Simulation summary

Ni2Cu4Al9 [P-3m1], at 15 GPa; EAM (force field); volume: 13.8 Å³/atom
delta-SnAu [No. 194], +1% biaxial strain in the (0001) plane; CHGNet 0.3.0 (machine-learned potential); volume: 24.1 Å³/atom; vs expt.: unstrained SnAu (P63/mmc): volume = 22.35 Å³/atom (diffraction)
InBiCa<sub>2</sub>S<sub>5</sub> [No. 36], at 2 GPa; r²SCAN; volume: 22.8 Å³/atom
L12 Ir<sub>3</sub>Ti [No. 221], at 8 GPa; HSE06; volume: 13.8 Å³/atom; vs expt.: Ir3Ti (Pm-3m) at ambient pressure: volume = 14.21 Å³/atom (diffraction)
PtZrSi [No. 62], +3.6% uniaxial strain along [100]; r2SCAN+SOC; volume: 16.6 Å³/atom; vs expt.: unstrained PtZrSi (Pnma): volume = 16.17 Å³/atom (295 K, diffraction)
Zr6B3N2 [C2/m]; r²SCAN; volume: 14.8 Å³/atom
Zn<sub>4</sub>CuPd [No. 12]; PET-OMAD-S (machine-learned potential); volume: 13.2 Å³/atom
baddeleyite TiO<sub>2</sub>; HSE06; volume: 9.6 Å³/atom; vs expt.: volume = 8.68 Å³/atom (diffraction)
antiperovskite SnCa<sub>3</sub>O, at 1 GPa; optB88-vdW; volume: 22.0 Å³/atom; vs expt.: SnCa3O (Pm-3m) at ambient pressure: volume = 22.59 Å³/atom (diffraction)
AuCs<sub>4</sub>H<sub>3</sub> [No. 69], Fmm2 order; r²SCAN; volume: 37.0 Å³/atom
thortveitite-type Sc<sub>2</sub>Ge<sub>2</sub>O<sub>7</sub>, at 9 GPa; rigid-ion Morse (force field); volume: 12.0 Å³/atom
MnMg<sub>2</sub>N<sub>3</sub> [No. 2]; GGA-PBEsol; volume: 11.6 Å³/atom
Ta<sub>5</sub>B<sub>6</sub> [No. 65]; PET-MAD-S 1.6 (machine-learned potential); volume: 10.6 Å³/atom; vs expt.: volume = 10.61 Å³/atom (diffraction)
K2NaTa3O9 [P-3m1], -1.6% biaxial strain in the (0001) plane; MACE-MPA-0 (machine-learned potential); volume: 12.7 Å³/atom
Ga<sub>2</sub>MgGeN<sub>4</sub> [No. 38]; GGA-PBEsol (remark: doubtful: it relaxed to a cell whose proportions differ from the given one's by over 8%); volume: 11.7 Å³/atom
InAs [P63/mmc]; r²SCAN; volume: 23.3 Å³/atom; vs expt.: InAs (F-43m): volume = 27.79 Å³/atom (diffraction)